First-principles data

Formula, Symmetry, Case, experiment, Functional, Remark, Result
Na₃CrH₆ (sodium chromium hydride), C2/m, (001) in-plane biaxial strain of -1%, -, HSE06 hybrid DFT, -, d_max from Na to its first coordination shell 2.436 Å; strain along the (001) plane normal 0.697 %
C₃₆H₂₂Br₃N₁₀, P-1, at 0.5 gigapascals, -, r²SCAN+D3(BJ), without LO-TO splitting, maximum zone-center phonon frequency (no LO-TO splitting) 3217 cm⁻¹
stannite-type Cu₂HgGeS₄, -, (100) in-plane biaxial strain of -2%, unstrained Cu2HgGeS4 (I-42m): volume = 19.84 Å³/atom (diffraction), HSE12+SOC, -, volume 19.7 A^3/atom
Cs₂PdS₂ (cesium palladium sulfide), Cmc2₁, -, -, r2SCAN meta-GGA, -, CBM effective mass 1.03 m_e